First-principles data

SnCdTeO<sub>6</sub> (P312) by AM05 => calculated bandgap energy 1.65 eV
Zn<sub>3</sub>CaSr<sub>2</sub> (P4/mmm) by DFT-HSE06 => calculated bandgap energy 0.00 eV
HgNi<sub>2</sub>Sc<sub>3</sub> (P4/mmm), at the lattice parameters of Sc<sub>3</sub>Ni<sub>2</sub>Zn by BLYP => calculated bandgap energy 0.00 eV
MoBaSbO<sub>6</sub> (P312) by DFT-HSE06 => calculated bandgap energy 0.00 eV
ordered Zr<sub>0.5</sub>Ti<sub>0.5</sub>Zn<sub>2</sub> (F-43m), biaxial ε<sub>∥</sub> = +0.75%, (001) plane by PBEsol+DMFT => calculated bandgap energy 0.00 eV
CuBaGe<sub>3</sub> (I4mm) by r2SCAN+SOC => calculated bandgap energy 0.00 eV
SiC (Pnnm), at 6 GPa by r2SCAN50 => calculated bandgap energy 3.53 eV; vs observed: SiC (phase not stated) at ambient pressure: band gap = 2.3 eV (298 K, one of two polymorphs)
NiAl (R-3m) by HISS => calculated bandgap energy 0.00 eV; vs observed: NiAl (CsCl structure, Pm-3m): band gap = 0 eV (metallic, no gap)
zinc-blende mercury sulfide by rev-vdW-DF2 => calculated bandgap energy 0.00 eV; vs observed: HgS (F-43m): optical gap = 0.54 eV (film, absorption edge from transmission and reflection)
SrCaAgSb (F-43m) by DFT-HSE06 => calculated bandgap energy 0.19 eV
Mo<sub>2</sub>WS<sub>5</sub>Te (P3m1), biaxial ε<sub>∥</sub> = -0.5%, (0001) plane by HSE06+D3(BJ) => calculated bandgap energy 0.50 eV
BiAlBa<sub>2</sub>O<sub>6</sub> (Fm-3m) by DFT-HSE06 => calculated bandgap energy 1.46 eV